DFT results

| Crystal | Symmetry | System | measured | Functional | Result |
|---|---|---|---|---|---|
| Ca2TiPbO6 | Fm-3m | - | - | DFT-HSE06 | computed minimum vertical band gap 3.804 eV; harmonic mean of the directional hole effective masses 1.133 m0 |
| CdAs2 | I4122 | - | - | DFT-PBEsol | computed minimum vertical band gap 0.818 eV |
| bromellite (BeO) | - | (10-10) biaxial strain, ε = -1% | unstrained BeO (wurtzite, P63mc): band gap = 10.5 eV (approximate value) | GLLB-SC | computed minimum vertical band gap 11.46 eV |
| Fr4Na4Te3Se | I4mm | uniaxial strain ε = +3% along [110] | - | DFT-HSE06 | computed minimum vertical band gap 2.450 eV; E_strain 2.339 meV atom⁻¹; longitudinal stress in uniaxial tension (+) or compression (−) 0.637 GPa |
| CaBiSe3 | C2/m | - | - | vdW-DF3-opt2 | computed minimum vertical band gap 1.353 eV |
| GaAl4As4Sb | Imm2 | using the InAl4As4Sb cell parameters | - | TASK | computed minimum vertical band gap 1.999 eV |
| Cs2InSb | Amm2 | - | - | DFT-HSE06 | computed minimum vertical band gap 0.606 eV |
| alpha-PbO2-type SnO2 | Pbcn | - | SnO2 (Pbcn): band gap = 3.74 eV (film, optical transmission) | DSH | computed minimum vertical band gap 4.326 eV |
| AgZnInSe3 | Cm | - | - | HISS+SOC | computed minimum vertical band gap 1.307 eV |
| RbGaO2 | I-42d | - | - | DFT-r2SCAN | computed minimum vertical band gap 3.790 eV |
| Ga2AlBSb4 | P-42m | - | - | HSEsol | computed minimum vertical band gap 0.832 eV |
| NaLi3B2F10 | C2/m | - | - | HISS | computed minimum vertical band gap 10.92 eV |
| LaLuNb2O8 | Cm | (001) biaxial strain, ε = +2% | - | DFT-PBEsol | computed minimum vertical band gap 3.058 eV |
| Rb2Pt | Fm-3m | using the K2Pt cell parameters | - | DFT-r2SCAN | computed minimum vertical band gap 2.035 eV |
| Ca4SbTe2Cl | I4/mmm | - | - | r2SCAN+D4 | computed minimum vertical band gap 1.513 eV |
| BaScSiF | P4/nmm | - | - | GW (G0W0@r2SCAN) | computed minimum vertical band gap 1.722 eV |
| Sn3Se2Te | P2_1/m | using the Pb3Se2Te cell parameters | - | DFT-HSE06 | computed minimum vertical band gap 0.554 eV |
| K2LiTlI4 | P2/m | - | - | DFT-HSE06 | computed minimum vertical band gap 4.177 eV |
| ZnSiO3 | P-1 | - | - | DFT-HSE06 | computed minimum vertical band gap 5.117 eV; shear modulus (VRH average) 31.41 GPa; E_VRH 83.23 GPa; VRH Poisson's ratio 0.325; isotropic aggregate VP 5.705 km s⁻¹; polycrystalline transverse sound velocity 2.905 km s⁻¹ |
| Cd3Zn3S2Te4 | P3m1 | shear strain of +3.38% between the [1-100] and [0001] directions | - | evGW0@r2SCAN | computed minimum vertical band gap 1.096 eV |
| AgZnAlS3 | Cm | - | - | vdW-DF3-opt1 | computed minimum vertical band gap 1.329 eV |
| K2AgRhH6 | P-3m1 | - | - | DFT-PBEsol | computed minimum vertical band gap 1.999 eV |
| Sn3SeS5 | R3 | - | - | HSE06+D3(BJ) | computed minimum vertical band gap 2.230 eV; harmonic mean of the directional hole effective masses 0.736 m0 |
| B2CO | I-42d | - | - | DFT-HSE06 | computed minimum vertical band gap 4.954 eV |